Computed values

Q: What does HSE06+D3(BJ) give for As2Se3 (space group C2/m) (-1.5% uniaxial strain along [100])?
A: The calculated smallest direct gap is 1.006 eV, the energy relative to the unstrained cell is 0.904 meV/atom and the uniaxial stress, positive in tension is -0.943 GPa.
In experiments on unstrained As2Se3 (phase not stated), the smallest direct gap is 2.0 eV (single crystal, 300 K, optical absorption).

Q: What does DD-r²SCANH give for AgBSe₂ (space group I4̄2d, tetragonal)?
A: The calculated band gap is 2.7 eV.

Q: What does PBEsol give for AgAuIn₄ (space group P4/mmm, tetragonal)?
A: The volume is 23 Å³/atom.

Q: What does mBEEF give for Hf₂TiS₃ (space group P6̄2c, hexagonal)?
A: The volume is 16 Å³/atom.

Q: What does PET-MAD-S 1.6 (machine-learned potential) give for Sr₂PtPd₃ (space group R3̄m, rhombohedral) (-0.8% equibiaxial strain in (101̄0))?
A: The energy relative to the unstrained cell is 1.375 meV/atom and the mean in-plane stress, positive in tension is -1.321 GPa.

Task: estimate the r2SCAN result for SrPtGa₂Si (space group I4mm, tetragonal).
Answer: calculated band gap 0.0 eV

Q: What does r2SCAN give for BaPtSn₂Si (space group I4mm, tetragonal)?
A: The density of states within about 0.4 eV of the Fermi level is 0.304 states/eV per atom, the highest zone-centre vibration of the computed cell is 313.6 cm⁻¹ and the energy of mixing from BaPtSn3 and BaPtSi3 in the I4mm structure is 21.29 meV/atom.

Q: What does optPBE-vdW give for Na₂Mg₂SbBi (space group P4mm, tetragonal)?
A: The volume is 29 Å³/atom.

Task: estimate the PBEsol+D3(BJ) result for Au₂GeS₃ (space group Cc, monoclinic) (remark: doubtful: it includes the strain energy of another functional's geometry).
Answer: formation energy -0.1 eV/atom

Task: estimate the HSE06 result for magnetite (Fe₃O₄) (space group Fd3̄m, cubic).
Answer: volume 11 Å³/atom
In the lab, it shows a volume of 10.51 Å³/atom (14 K, diffraction).

Q: What does HSE06 give for BaLa₂Au (space group P4mm, tetragonal)?
A: The formation energy is -0.3 eV/atom.

Q: What does LDA give for Cu₂InAlSe₄ (space group I4̄, tetragonal) (+1.5% equibiaxial strain in (001))?
A: The volume is 22 Å³/atom.

Q: What does r2SCAN give for Mg₃GeN₃ (space group R3̄, rhombohedral)?
A: The calculated band gap is 2.5 eV.

Task: estimate the LDA result for rhombohedral Al₄C₃ (space group R3̄m, rhombohedral) (remark: without LO-TO splitting).
Answer: highest zone-center phonon frequency 880 cm-1
When it is measured, the highest zone-centre phonon is 864.4 cm⁻¹ (powder, Raman).

Q: What does r2SCAN give for ScZrRuCu (space group P4mm, tetragonal)?
A: The volume is 17 Å³/atom.

Q: What does MACE-MPA-0 (machine-learned potential) give for CoMnCr₄Se₈ (space group F4̄3m, cubic) (remark: not the ground state)?
A: The volume is 21 Å³/atom.